First-principles data

Compound, Symmetry, System, measured, Theory, Remark, Result
CsLiSnF6, No. 149, with the lattice vectors of CsLiTiF6, -, DSH, -, calculated minimum direct energy gap 11.97 eV
NaAg3ZrSe4, No. 215, -, -, r²SCAN0, -, calculated minimum direct energy gap 3.580 eV
Au2Nb3, No. 139, at p = 3 GPa, "Au2Nb3 (I4/mmm) at ambient pressure: a = 3.38, c = 15.18 Å (diffraction)", DFT-r2SCAN, -, a 3.540 angstrom; lattice constant c 14.05 angstrom; ρ_calc 12.69 g/cm^3; mean NN distance 2.758 angstrom; mean first-shell distance at the Nb site 3.014 angstrom
TaNbAl6, No. 123, -, -, DFT-r2SCAN, -, lowest zone-centre optic mode frequency (negative when imaginary) -184.1 1/cm
Mg2HgI4, No. 166, -, -, optB86b-vdW, -, volume 35.2 Å3/atom
ZrRhPdAu, No. 47, uniaxial strain ε = -0.8% along [010], -, DFT-HSE06, -, density of states within about 0.2 eV of the Fermi energy 0.123 states/eV per atom; strain energy 0.611 meV per atom; applied uniaxial stress (σ > 0 for tension) -1.571 GPa
TaTiSi4, No. 38, -, -, DFT-r2SCAN, -, resistivity ρ at 300 K 31.8 micro-ohm cm
La2AgAuIn2Ga4, C2, "+1.6% biaxial strain in the (001) plane, other dimensions held", -, DFT-PBEsol, -, density of states within about 0.2 eV of the Fermi energy 0.306 states/eV per atom; strain energy 6.557 meV per atom; half-trace of the in-plane stress tensor (compression negative) 2.844 GPa
rocksalt InAs, No. 225, -, InAs (F-43m): volume 27.79 Å³/atom (diffraction), DFT-r2SCAN, -, volume 22.9 Å3/atom
CaO, No. 194, -, CaO (Fm-3m): static permittivity 11.6, DFT (LDA), -, static dielectric constant κ 13.0
wurtzite InP, No. 186, uniaxial strain ε = +0.75% along [1-100], "unstrained InP (F-43m): thermal conductivity 68 W/(m K) (300 K, handbook value); unstrained InP (cubic, F-43m): thermal conductivity 70 W/(m K); unstrained InP (zincblende, F-43m): thermal conductivity 70 W/(m K) (298 K)", DFT-r2SCAN, -, lowest zone-centre optic mode frequency (negative when imaginary) 54.18 1/cm; average κL at room temperature 71.01 W/m·K; lattice thermal conductivity perpendicular to the c axis at room temperature 71.98 W/m·K; c-axis lattice thermal conductivity at room temperature 69.09 W/m·K; orientation-averaged phonon thermal conductivity at room temperature for isotopically pure material 71.62 W/m·K
SrMgYWO6, No. 8, with the lattice vectors of CaMgYWO6, -, DFT-r2SCAN, -, lowest zone-centre optic mode frequency (negative when imaginary) 114.6 1/cm
MgHg2Zn2Se5, No. 119, -, -, DFT-PBEsol, -, conduction-band effective mass 0.05 mₑ
HgZn3Se2Te2, No. 160, -, -, PET-OMat-S (machine-learned potential), without LO-TO splitting, highest-frequency Γ mode without LO–TO splitting 207 1/cm
Cd7S2Se3Te2, No. 160, -, -, DFT-HSE06, -, volume 29.7 Å3/atom
PbCd3Se2Te2, Amm2, -, -, PET-MAD-S 1.6 (machine-learned potential), -, bulk modulus B 35 GPa
CsLi2AsBr6, No. 148, -, -, DFT-PBEsol, -, static dielectric constant κ 9.9
Sc2ZnAl3, No. 166, under biaxial strain of +1.5% in the (0001) plane, -, PET-OMat-S (machine-learned potential), without LO-TO splitting, highest-frequency Γ mode without LO–TO splitting 411 1/cm
Rb3WO3F3, No. 146, -, -, DFT-r2SCAN, -, lowest zone-centre optic mode frequency (negative when imaginary) 53.63 1/cm
K3NaMoWO8, P3m1, +0.5% uniaxial strain along [11-20], -, HSE06+BSE, -, binding energy of the first direct exciton 3.235 eV; lowest dipole-allowed exciton energy 4.149 eV; BSE refractive index at 589 nm 1.730
TeS2, R-3m, -1% biaxial strain in the (0001) plane, -, DFT-r2SCAN, -, calculated Eg 0.64 eV
YCuTe2O8, No. 2, -, -, DFT-r2SCAN, -, volume 12.9 Å3/atom
Zn4SSe2Te, No. 121, uniaxial strain ε = -3% along [001], -, DFT-r2SCAN, -, strain energy 3.198 meV per atom; applied uniaxial stress (σ > 0 for tension) -1.414 GPa
CsRbSe, No. 216, -, -, DFT-r2SCAN, -, formation energy per atom -1.26 eV/atom
AlBAs2, No. 115, "uniaxially strained by +1.6% along [001], zero transverse strain", -, DFT (LDA), -, calculated Eg 0.48 eV
AuAg, Pmmn, -, "Ag0.5Au0.5 (alloy, Fm-3m): formation enthalpy -0.95 kcal/mol, or -0.0412 eV/atom (solid solution)", DFT-HSE06, doubtful: it includes the strain energy of another functional's geometry, formation energy per atom -0.04 eV/atom
Re3SnGe2, P6/mmm, -, -, PBEsol+SOC, -, calculated Eg 0.00 eV
Ta4Ti3, No. 191, -, -, DFT (LDA), doubtful: it relaxed to a cell whose proportions differ from the given one's by over 8%, density of states within about 0.2 eV of the Fermi energy 1.257 states/eV per atom
CaLa2TiO6, No. 12, -, -, DFT-HSE06, -, calculated minimum direct energy gap 4.965 eV
Ag8SF6, No. 148, -, -, PET-MAD-S 1.6 (machine-learned potential), without LO-TO splitting, highest-frequency Γ mode without LO–TO splitting 346 1/cm
Cd2ZnSe3, No. 156, -, -, PET-MAD-S 1.6 (machine-learned potential), -, volume 26.7 Å3/atom
SnGe2Si5, No. 25, -, -, r²SCAN+SOC, -, volume 22.4 Å3/atom